Calculated properties

C40 NbGe2 | r²SCAN+rVV10 | calculated density 8.22 g/cm^3 | E_compound − E_competing phases -60 meV/atom | atomisation energy per atom 5.33 eV/atom | DOS at the Fermi level 0.47 per eV per atom; vs observed: density 8.2 g/cm³ (CrSi2 type, x-ray density)
InTe in P6_3/mmc, no. 194 | r²SCAN+rVV10 | volume per atom 35.9 Å^3/atom; vs observed: InTe (Fm-3m): volume 29.22 Å³/atom (diffraction)
BeGaSiN3 in P2_1, no. 4 | HSE06 | volume per atom 9.3 Å^3/atom
Cu8MgCd15In7BS32 in P1, no. 1 | r²SCANh | computed bandgap 1.37 eV
RbLa4InTe4 in P2/m, (113) surface | r²SCAN+rVV10 | work function Φ 3.24 eV
Cu3SbS3 in P21/c | r2SCAN | Eb (hydrogenic acceptor) 92.1 meV | effective acceptor Bohr radius aA 6.4 angstrom | effective static dielectric constant seen by a point charge 12.1
LaAc2GaN3 in Cmc2_1, no. 36 | r2SCAN | net magnetization 0.00 Bohr magnetons per atom
K6Bi2O in R-3, no. 148, (11-20)-oriented surface | r2SCAN (remark: on (11−20), nearest to K) | dissociative adsorption barrier of gas-phase H2 (r2SCAN) 0.02 eV
SrLaGaSnO6 in P21 | HSE06 | computed bandgap 4.39 eV
LaSiTe3 in R-3, no. 148 | r²SCAN+rVV10 | K0 21 GPa
La2TeO6 in P2_12_12_1, no. 19 | HSE06 | computed minimum direct energy gap 5.09 eV; vs observed: optical gap 4.3 eV (roughly, at an unstated temperature, from a diffuse-reflectance Tauc plot, on a powder)
Y7Ta9O33 in Cm | HSE06 | computed bandgap 4.65 eV
Ta2Ru4SnGe in P4/mmm, no. 123, (111)-oriented surface | r2SCAN | work function Φ 4.03 eV
CsSc2AsSe2 in P6_3/mmc, no. 194 | r²SCAN+rVV10 | computed bandgap 0.49 eV
Ti2S3 in P6_3/mmc, no. 194 | r²SCAN+rVV10 | elastic shear modulus 31 GPa | elastic modulus (E) 76 GPa
CuGaBPO6 in Cc, (11-1) surface | r2SCAN | E_surf 0.69 J m⁻²